A neutral vacant mercury site (next to 1 As and 1 Cl) in Hg₂AsCl₂ (No. 12) (simulation box of 40 atoms) was studied in r²SCAN+D3(BJ), where its computed width of the largest electronic gap close to E_F equals 1.214 eV and its computed E_gap (HOMO-LUMO) equals 0.227 eV.

Within PBE0-1/3, Zn₅MgSeTe₅ (No. 156) is found to have a computed width of the largest electronic gap close to E_F of 3.576 eV and a computed E_gap (HOMO-LUMO) of 3.576 eV.

Silver replacing cadmium in cubic rubidium cadmium fluoride (substituted fraction x = 1/7) was studied in r2SCAN, where its computed width of the largest electronic gap close to E_F equals 2.758 eV and its computed E_gap (HOMO-LUMO) equals 0.000 eV.

silver copper sulfide (No. 63) was studied in rMS-RPBEl, where its computed width of the largest electronic gap close to E_F equals 0.318 eV and its computed E_gap (HOMO-LUMO) equals 0.318 eV. As measured, AgCuS (room-temperature orthorhombic (beta), Cmc21) has a band gap of 0.9 eV (optical diffuse reflectance).

BaPbSn2O6 (Pmm2) was studied in HSE06, where its computed width of the largest electronic gap close to E_F equals 2.734 eV and its computed E_gap (HOMO-LUMO) equals 2.734 eV.

Sc11Ti2Cu13O26 (P-1) (close pair) was studied in HSE06 (remark: doubtful), where its computed width of the largest electronic gap close to E_F equals 2.307 eV.

Within r2SCAN, In2GaAl3P6 (C2) is found to have a computed width of the largest electronic gap close to E_F of 1.885 eV and a computed E_gap (HOMO-LUMO) of 1.885 eV.

Al₅Ga₃As₈ (No. 8) was studied in HSE06, where its computed width of the largest electronic gap close to E_F equals 1.878 eV and its computed E_gap (HOMO-LUMO) equals 1.878 eV.

Within DD-RSH-CAM, zincblende beryllium polonide is found to have a computed width of the largest electronic gap close to E_F of 2.313 eV and a computed E_gap (HOMO-LUMO) of 2.313 eV.

Within PBEsol, a neutral tellurium-on-platinum antisite defect in a sheet of PtTeCl₂ (simulation box of 32 atoms) is found to have a computed width of the largest electronic gap close to E_F of 1.577 eV and a computed E_gap (HOMO-LUMO) of 1.577 eV.

Within PBE0, zirconium replacing lanthanum in FeLa₂LiO₆ (No. 148) (substituted fraction x = 1/8) (remark: not the ground state; doubtful) is found to have a computed width of the largest electronic gap close to E_F of 3.108 eV.

Na substituting for Bi in Bi4Ge3O12 (I-43d) (1 in 8) was studied in HSE06, where its computed width of the largest electronic gap close to E_F equals 2.661 eV and its computed E_gap (HOMO-LUMO) equals 2.089 eV. In the lab, undoped Bi4Ge3O12 (eulytite, I-43d) shows a band gap of 4.1 eV (298 K, approximate value).

Within r²SCANh, the neutral scandium self-interstitial in RuScBa₂O₆ (No. 225) (simulation box of 30 atoms) (remark: not the ground state; doubtful) is found to have a computed width of the largest electronic gap close to E_F of 0.639 eV.

Within r²SCAN+D3(BJ)-ATM, Rb2TiBr6 (Fm-3m) is found to have a computed width of the largest electronic gap close to E_F of 1.722 eV and a computed E_gap (HOMO-LUMO) of 1.722 eV.

Germanium replacing carbon in strontium carbonate (No. 40) (substituted fraction x = 1/6) was studied in LDA, where its computed width of the largest electronic gap close to E_F equals 3.725 eV and its computed E_gap (HOMO-LUMO) equals 3.725 eV.

Within HSE06, nitrogen replacing sulfur in CdNa₂STe (No. 156) (N doping level: 25%) is found to have a computed width of the largest electronic gap close to E_F of 1.803 eV, a computed E_gap (HOMO-LUMO) of 1.803 eV, a total magnetization of the cell of 1 μ_B and a maximum local spin moment of 0.789 μ_B.